Simulation summary

compound; symmetry; system; theory; remark; result; expt.
Cr3B4; Immm; (100) biaxial strain, ε = +3%; PET-MAD-S 1.6 (machine-learned potential); -; "E_strained − E_unstrained 26.80 meV per atom; direction-averaged in-plane stress σip (positive for tension) 17.92 GPa"; -
Sc2GaAlO6; P-6m2; -; PBEsol; -; static relative permittivity 21.9; -
TaW3Se4Te4; P3m1; -; optB86b-vdW; -; mean density of states in a window of roughly ±0.4 eV centred on EF 0.230 states/eV per atom; -
V2GeO4F2; Pnma; biaxially strained by +2% in the (100) plane, cell otherwise fixed; PBEsol; -; "maximum spin magnetic moment on a single atom 1.466 Bohr magnetons; E_strained − E_unstrained 5.931 meV per atom; direction-averaged in-plane stress σip (positive for tension) 4.102 GPa"; -
zinc germanium dinitride; P-6m2; at 0.5 GPa; vdW-DF-cx; -; mean density of states in a window of roughly ±0.2 eV centred on EF 0.390 states/eV per atom; -
Fe3Co4Ni2Si3; P-3m1; -; PBE; doubtful: the average over energy may be far from the value at the Fermi level itself, and can even change the other way; mean density of states in a window of roughly ±0.4 eV centred on EF 0.879 states/eV per atom; -
ordered HgGa0.5Al0.5O2; P-3m1; -; SCAN; -; computed bandgap 0.00 eV; -
ordered Ga0.5Sc0.5N; P3m1; -; MACE-MPA-0 (machine-learned potential); -; lowest zone-centre optic mode frequency (negative when imaginary) 119.5 cm-1; -
TiPtS2Se2; P2/m; -; PBE+D3(BJ); doubtful: the gap is so narrow that the bands may be crossed or inverted; computed bandgap 0.11 eV; -
NbMn; Cmmm; -; PBEsol; -; "mean density of states in a window of roughly ±0.2 eV centred on EF 1.120 states/eV per atom; average band velocity magnitude at EF 3.870 10⁵ m/s; near-EF spin polarization 33.45 %; maximum spin magnetic moment on a single atom 0.660 Bohr magnetons"; -
LiFeS2O8; C2/m; at 2 GPa; PBEsol0; -; maximum spin magnetic moment on a single atom 4.276 Bohr magnetons; LiFeS2O8 (P21/c) at ambient pressure: ordered moment 4.33 μB (for Fe, 1.85 K, neutron powder diffraction)
TaNbO2Se2; -; sheet; r²SCAN; -; electron affinity (EA) 6.02 eV; -
ZrCuSiAs; P4/nmm; (001) biaxial strain, ε = -1%; r²SCAN; -; "a-axis length 3.614 angstrom; c-axis length 9.808 angstrom; theoretical density 6.682 g/cc; average nearest-neighbor distance ⟨dNN⟩ 2.576 angstrom; shortest Cu nearest-neighbour distance 2.499 angstrom; longest center-to-vertex distance in the Cu coordination polyhedron 2.556 angstrom"; unstrained ZrCuSiAs (P4/nmm): a = 3.674, c = 9.571 Å
tetragonal barium metatitanate; -; -; PBE; -; "average ε∞ 6.093; static refractive index n(0) averaged over directions 2.468; Δn (ne − no) -0.156"; electronic permittivity 5.76 (square of refractive index), refractive index 2.4 (average), size of the birefringence 0.055 (tetragonal, single crystal, 298 K, negative, n_c - n_a = -0.055)
SrPbHf2O6; I-42m; -; PBEsol; -; computed bandgap 3.44 eV; -
trigonal tellurium; -; +2.4% [0001] uniaxial strain; PBE; -; "a-axis length 4.456 angstrom; c-axis length 6.114 angstrom; theoretical density 6.045 g/cc; average nearest-neighbor distance ⟨dNN⟩ 2.901 angstrom; shortest Te nearest-neighbour distance 2.901 angstrom; longest center-to-vertex distance in the Te coordination polyhedron 2.901 angstrom"; "unstrained Te (hexagonal A8, P3121): a = 4.457, c = 5.926 Å; unstrained Te (metallic, P3121): density 6.25 g/cm³ (293 K)"
zinc(II) sulfate; F-43m; at 1.5 GPa; MACE-MPA-0 (machine-learned potential); -; V/N 20.1 Å^3/atom; ZnSO4 (Pnma) at ambient pressure: volume 11.48 Å³/atom (diffraction)
ordered Hf0.25Zr0.5Ti0.25O2; R3m; -; SevenNet-0 (machine-learned potential); -; V/N 10.8 Å^3/atom; -
ordered SrZr0.5Ti0.5O3; Pmm2; -; PBE; doubtful: it includes the strain energy of another functional's geometry; formation energy -3.28 eV/atom; -
Zr3NbC4; R-3m; -; PBE; -; formation energy -0.86 eV/atom; -
ordered Ga0.25Al0.75N; Pmm2; -; PBE; -; V/N 10.9 Å^3/atom; -
ordered SrHf0.5Ti0.5O3; I4/m; -; PBE; -; electron band mass 0.77 mₑ; -
ordered HfSn0.5Si0.5O4; I-4m2; -; LDA; -; electron band mass 0.57 mₑ; -
rocksalt thorium monosulphide; -; -; r²SCAN; without LO-TO splitting; highest-frequency Γ mode without LO–TO splitting 275 cm-1; -
Zn4S2SeTe; P3m1; +4.5% uniaxial strain along [0001]; PBEsol; -; V/N 22.5 Å^3/atom; -
Hf3Nb3C4; P3m1; at 4 GPa; MACE-MPA-0 (machine-learned potential); -; V/N 14.0 Å^3/atom; -
wurtzite zinc monosulfide; P6_3mc; -; PBE; without LO-TO splitting; highest-frequency Γ mode without LO–TO splitting 323 cm-1; ZnS (F-43m): highest zone-centre phonon 278 cm⁻¹ (at 16 K, by Raman scattering)
CaSrPb2O6; P4/mmm; -; PBEsol; -; formation energy -1.61 eV/atom; -
CdMn3S4; P-3m1; at 1.5 GPa; PBEsol; -; maximum spin magnetic moment on a single atom 4.273 Bohr magnetons; -
ordered W0.25Mo0.75Te2; Pm; (001) biaxial strain, ε = +1.5%; r²SCAN; -; mean density of states in a window of roughly ±0.4 eV centred on EF 0.318 states/eV per atom; -
InScO3; P3m1; -; GW (G0W0 from PBE); -; computed direct band gap 3.336 eV; -
TlO4I; F-43m; -; r²SCAN; -; V/N 23.0 Å^3/atom; -